At the r2SCAN meta-GGA level, IrRuSrAs$_{2}$ [I$\bar{4}$m2] shows a density of 8.736 g/cm³, a mean distance to the nearest neighbour of 2.619 Å, a lattice constant a of 4.109 Å, a lattice constant c of 11.95 Å and a mean distance from the Sr site to its 22 nearest neighbours of 3.677 Å.
At the DFT (PBEsol) level, ScNi4Cu [F-43m] shows a Poisson's ratio (Hill average) of 0.291, a longitudinal speed of sound in a polycrystal of 6.107 km/s, a transverse speed of sound in a polycrystal of 3.314 km/s and an elastic Debye temperature of 479.7 K.
At the B3PW91 level, GaCdSbTe [R3m] ((0001) in-plane biaxial strain of +1.5%) shows a computed smallest direct gap of 0.625 eV, an energy relative to the unstrained cell of 3.292 meV/atom and a mean in-plane stress, positive in tension of 1.293 GPa.
At the r2SCAN+D3(BJ) level, In$_{2}$Sc$_{2}$YN$_{5}$ [Cm] (remark: doubtful: it includes the strain energy of another functional's geometry) shows an energy of formation of -1.28 eV per atom.
According to HSE06 hybrid DFT, PbPt$_{5}$ [Cmmm] has a density of states within about 0.2 eV of the Fermi level of 0.457 states/eV per atom, a shear modulus (Hill average) of 46.34 GPa, a Young's modulus (Hill average) of 129.7 GPa, a Poisson's ratio (Hill average) of 0.399, a longitudinal speed of sound in a polycrystal of 3.719 km/s and a transverse speed of sound in a polycrystal of 1.522 km/s.
According to DFT (PBEsol), Ru$_{3}$WSi$_{4}$ [R3] has a volume of 13.2 Å³ per atom.
At the SevenNet-0 (machine-learned potential) level, CdGaAlSSe3 [P1] (+2% biaxial strain in the (001) plane) shows a lowest optical phonon at the zone centre (negative if imaginary) of 60.14 cm⁻¹.
At the rVV10 level, ordered In$_{0.75}$Ga$_{0.25}$Se$_{0.5}$S$_{0.5}$ [R3m] (+3% strain along [11$\bar{2}$0], no Poisson relaxation) shows an energy relative to the unstrained cell of 5.219 meV/atom and a uniaxial stress, positive in tension of 1.954 GPa.
At the DFT (PBEsol) level, Ca3Sn2PbTe6 [C2/m] (+1% biaxial strain in the (001) plane) shows a volume of 32.1 Å³ per atom.
According to N12, Cu4MnSe4 [I-42m] (at 16 GPa) has a volume of 16.1 Å³ per atom.
According to GW (G0W0@r2SCAN), SnNa$_{2}$K$_{2}$O$_{4}$ [C2/m] has a computed smallest direct gap of 2.807 eV.
At the HSE06 hybrid DFT level, BaPt2Sn2 [I4/mmm] shows an energy of formation of -0.81 eV per atom.
According to r2SCAN meta-GGA, RuSc$_{2}$Ca [P4/mmm] has an energy of formation of -0.32 eV per atom.
At the DFT (PBEsol) level, TaHf$_{3}$C$_{4}$ [Cmmm] shows a resistivity at 300 K of 12.8 μΩ cm.
At the DFT (PBEsol) level, RuSrBa$_{2}$O$_{6}$ [I4/m] (remark: not the ground state) shows a lattice constant a of 5.934 Å, a lattice constant c of 8.606 Å, a density of 6.129 g/cm³ and a mean distance to the nearest neighbour of 2.121 Å.
According to r2SCAN meta-GGA, ordered Na$_{0.5}$Rb$_{0.5}$BiS$_{2}$ [C2] has a mean electron mass of 0.46 electron masses.
According to OFR2, AgGeSiP$_{3}$ [Cm] has a density of states within about 0.2 eV of the Fermi level of 0.076 states/eV per atom.
At the r2SCAN+SOC level, zircon-type lutetium orthovanadate [I4$_{1}$/amd] (under an applied pressure of 6 GPa) shows a volume of 12.3 Å³ per atom. When LuVO4 (I41/amd) at ambient pressure is measured, the volume is 12.80 Å³/atom (298 K, diffraction).
According to r2SCAN meta-GGA, Rb$_{3}$P (rubidium phosphide) [P6/mmm] has an energy of formation of -0.22 eV per atom.
According to r2SCAN meta-GGA, Bi2Sn2O7 [C2/m] (at 12 GPa) has a volume of 12.5 Å³ per atom.
At the PET-OMAD-S (machine-learned potential) level, ordered Cd$_{0.2}$Hg$_{0.2}$Zn$_{0.6}$S [Imm2] shows a shear modulus (Hill average) of 25.47 GPa, a Young's modulus (Hill average) of 68.03 GPa, a Poisson's ratio (Hill average) of 0.335, a longitudinal speed of sound in a polycrystal of 4.447 km/s, a transverse speed of sound in a polycrystal of 2.213 km/s and an elastic Debye temperature of 266.4 K.
According to r2SCAN meta-GGA, Al$_{5}$NAs$_{4}$ [Imm2] has a density of 3.771 g/cm³, a mean distance to the nearest neighbour of 2.238 Å, a lattice constant a of 3.827 Å, a lattice constant b of 19.39 Å, a lattice constant c of 5.325 Å and a mean distance from Al to its nearest neighbour of 2.159 Å.
At the DFT (PBEsol) level, In$_{4}$P$_{3}$Bi [P$\bar{4}$3m] (remark: without LO-TO splitting) shows a top optical phonon of 287 cm⁻¹.
According to r2SCAN meta-GGA, Ag$_{3}$K$_{2}$CsSb$_{2}$ [R$\bar{3}$m] has a volume of 32.8 Å³ per atom.
According to DFT (PBEsol), Ag$_{2}$SrS$_{2}$ [P$\bar{3}$m1] has an energy of formation of -0.91 eV per atom.
At the LAK level, Heusler InPd$_{2}$Hf shows an energy of formation of -0.62 eV per atom.
At the AM05 level, AgPtTi [P4/nmm] shows a density of states within about 0.2 eV of the Fermi level of 0.440 states/eV per atom.
At the HSE06 hybrid DFT level, Zn$_{2}$CdSeTe$_{2}$ [Imm2] shows a computed band gap of 1.61 eV.
At the MACE-MPA-0 (machine-learned potential) level, ZnAsP [I2$_{1}$2$_{1}$2$_{1}$] shows a bulk modulus of 44 GPa.
According to MACE-MPA-0 (machine-learned potential), normal spinel magnesium aluminate (+2.4% [111] uniaxial strain) has an energy relative to the unstrained cell of 5.750 meV/atom and a uniaxial stress, positive in tension of 7.908 GPa.
According to DFT (PBEsol), B2 MnNi [Pm$\bar{3}$m] (+0.8% [110] uniaxial strain) has a net moment of 2.15 μB per atom.
According to r2SCAN meta-GGA, ordered Hf$_{0.5}$Zr$_{0.5}$Zn [P4mm] has a density of states within about 0.2 eV of the Fermi level of 0.679 states/eV per atom, a mean Fermi velocity of 3.451 10⁵ m/s, a Drude plasma energy (mean over directions) of 4.165 eV, a Drude plasma energy (in the basal plane) of 4.588 eV, a Drude plasma energy (along c) of 3.153 eV and a resistivity times mean free path, ρλ (mean over directions) of 12.98 10⁻¹⁶ Ω m².